First-principles data

Within LDA, Sn5C4Ge [Imm2] is found to have a density of states within about 0.2 eV of the Fermi level of 0.070 states/eV per atom.

Within SevenNet-0 (machine-learned potential), Ge3 Ni3 Pt1 Si1 [Pm] is found to have a volume of 14.1 Å³ per atom.

Within SCAN, C3 Ge2 Si3 Sn2 [P3m1] is found to have a computed band gap of 0.00 eV.

Within MACE-MPA-0 (machine-learned potential), SiGe [I-4m2] is found to have a volume of 17.3 Å³ per atom.

Ti2Co2NiSi4 [P3m1] (-1.5% biaxial strain in the (11-20) plane) was studied in MACE-MPA-0 (machine-learned potential), where its volume equals 13.7 Å³ per atom.

As2 Ge2 Te5 [P-3m1] (-3% biaxial strain in the (0001) plane) was studied in LDA, where its energy relative to the unstrained cell equals 15.06 meV/atom and its mean in-plane stress, positive in tension equals -2.616 GPa.

Within PET-OMat-S (machine-learned potential), cubic PbTiO<sub>3</sub> [Pm-3m] (at 12 GPa) (remark: without LO-TO splitting) is found to have a top optical phonon of 528 cm⁻¹. Experiment gives PbTiO3 (tetragonal, P4mm) at ambient pressure a highest zone-centre phonon of 794 cm⁻¹ (single crystal, A1(LO3) mode, Raman).

Within r²SCAN, Na1 O12 Sr4 V3 [Im-3m] is found to have a net moment of 0.00 μB per atom.

Within PBE, Ta7W [Im-3m] (+1.5% biaxial strain in the (001) plane) is found to have a density of states within about 0.2 eV of the Fermi level of 1.236 states/eV per atom, an energy relative to the unstrained cell of 5.501 meV/atom and a mean in-plane stress, positive in tension of 3.535 GPa.

Within LDA, SrFe2ZrO6 [P4/mmm] (remark: doubtful: it includes the strain energy of another functional's geometry) is found to have an energy of formation of -2.36 eV per atom.

As2 Ba1 Pd2 [C2/m] was studied in AM05 (remark: doubtful: it includes the strain energy of another functional's geometry), where its energy of formation equals -0.73 eV per atom.

Within PET-OMat-S (machine-learned potential), In1 O6 Sc1 Y2 [R3] (-3% biaxial strain in the (10-10) plane, other dimensions held) is found to have an energy relative to the unstrained cell of 24.63 meV/atom and a mean in-plane stress, positive in tension of -10.27 GPa.

Mo1 S6 V2 [P4<sub>2</sub>/mnm] (at 10 GPa) was studied in r²SCAN, where its volume equals 16.5 Å³ per atom.

Within PBEsol, Ti4WC2N3 [R3m] is found to have a computed band gap of 0.00 eV.

Within PBE, C3 Lu2 [I-43d] (on the lattice of La2C3) is found to have a density of states within about 0.4 eV of the Fermi level of 0.362 states/eV per atom.

C5 Ta3 W2 [C2/m] was studied in r²SCAN, where its density of states within about 0.2 eV of the Fermi level equals 0.342 states/eV per atom.

Within PBEsol, ordered Hf<sub>0.5</sub>Zr<sub>0.5</sub>O<sub>2</sub> [Pc] (+2.4% uniaxial strain along [010], other dimensions held) (remark: doubtful) is found to have a mean electron mass of 1.82 electron masses.

ordered Sn<sub>0.25</sub>Ge<sub>0.625</sub>Si<sub>0.125</sub> [R3m] was studied in PW91, where its volume equals 27.0 Å³ per atom.

hcp Zn [P63/mmc] was studied in PBE, where its lattice constant a equals 2.633 Å, its lattice constant c equals 5.115 Å, its density equals 7.072 g/cm³, its mean distance to the nearest neighbour equals 2.633 Å, its shortest distance from Zn to its first shell of neighbours equals 2.633 Å and its longest distance from Zn to its first shell of neighbours equals 2.975 Å. In the lab, Zn (P63/mmc) shows a = 2.665, c = 4.947 Å (hcp, 298 K) and a density of 7133 kg/m³ (hcp, 298 K).

Within PET-OMAD-S+D3(BJ) (machine-learned potential), HgTe [P3221] (-1.5% uniaxial strain along [1-100]) is found to have a volume of 27.4 Å³ per atom. As measured, unstrained HgTe (F-43m) has a volume of 34.01 Å³/atom (diffraction).

Within LDA, CuPt-ordered Ga<sub>0.5</sub>Al<sub>0.5</sub>As [R3m] (at 1 GPa) is found to have a volume of 22.0 Å³ per atom.

Within HSE06, Ba2Sr2MoRuO8 [Amm2] is found to have a computed band gap of 0.83 eV.

Within PBEsol, Hf1 O4 Si1 [P-6m2] (+2% biaxial strain in the (10-10) plane) is found to have a volume of 23.3 Å³ per atom. In the lab, unstrained Hf1 O4 Si1 (I41/amd) shows a volume of 10.73 Å³/atom (diffraction).

Within RPBE, BaAl4 [I4/mmm] is found to have a density of states within about 0.2 eV of the Fermi level of 0.265 states/eV per atom.

Within MACE-MPA-0 (machine-learned potential), Al7 Ni3 [Im-3m] is found to have an energy of formation of -0.45 eV per atom.

Within MACE-MPA-0 (machine-learned potential), Co5Ag2Cu [P3m1] is found to have a volume of 13.0 Å³ per atom.

L12 NiPt<sub>3</sub> [Pm-3m] was studied in PBE (remark: not the ground state), where its density of states within about 0.2 eV of the Fermi level equals 1.651 states/eV per atom, its mean Fermi velocity equals 2.860 10⁵ m/s, its spin polarisation near the Fermi level equals -44.31 % and its largest spin moment on one atom equals 0.767 μB.

Within rev-vdW-DF2, As1 Ni2 P1 Se6 [Cm] is found to have a lattice constant a of 6.231 Å, a lattice constant b of 10.79 Å, a lattice constant c of 6.476 Å, a density of 5.528 g/cm³, a mean distance to the nearest neighbour of 2.352 Å and a β of the conventional cell of 105.8 °.

Br2 Cu3 O4 Sr2 [I4/mmm] was studied in MACE-MPA-0 (machine-learned potential), where its energy of formation equals -1.58 eV per atom.

Within PBEsol, C1 Cd1 Se1 Zr1 [P3m1] is found to have an energy of formation of 0.09 eV per atom.

Within r²SCAN, hexagonal HfB<sub>2</sub> (remark: without LO-TO splitting) is found to have a top optical phonon of 821 cm⁻¹.

B2 CdAg (on the lattice of MgAg) was studied in PBEsol, where its mean distance to the nearest neighbour equals 2.844 Å and its mean distance from the Cd site to its 8 nearest neighbours equals 2.844 Å.